Simulation summary

| compound | symmetry | functional | result | observed |
|---|---|---|---|---|
| Ga2B2AsBi3 | C2 | PET-OMAD-S (machine-learned potential) | Hill-averaged shear modulus G$_{H}$ 34.91 GPa; polycrystalline Young's modulus (Hill) 88.06 GPa; largest normal-mode wavenumber at the simulation cell's Brillouin-zone center 551.1 cm^-1; mixing enthalpy with respect to I$\bar{4}$2m Ga$_{4}$AsBi$_{3}$ and I$\bar{4}$2m B$_{4}$AsBi$_{3}$ 45.52 meV/atom; polycrystalline Poisson's ratio ν (Hill average) 0.261; polycrystalline P-wave velocity 3.740 km/s | - |
| hexagonal GeO$_{2}$ | - | PBEsol | Hill-averaged shear modulus G$_{H}$ 25.22 GPa; polycrystalline Young's modulus (Hill) 62.06 GPa; elastic constant C$_{11}$ 57.76 GPa; elastic constant C$_{12}$ 21.31 GPa; elastic constant C$_{13}$ 24.12 GPa | C11 = 68.1 GPa (single crystal, Brillouin scattering), C12 = 22 GPa (single crystal, Brillouin scattering), C13 = 32 GPa (single crystal, Brillouin scattering); GeO2 (amorphous, vitreous): shear modulus = 18.1 GPa (298 K), Young's modulus = 43.3 GPa (298 K) |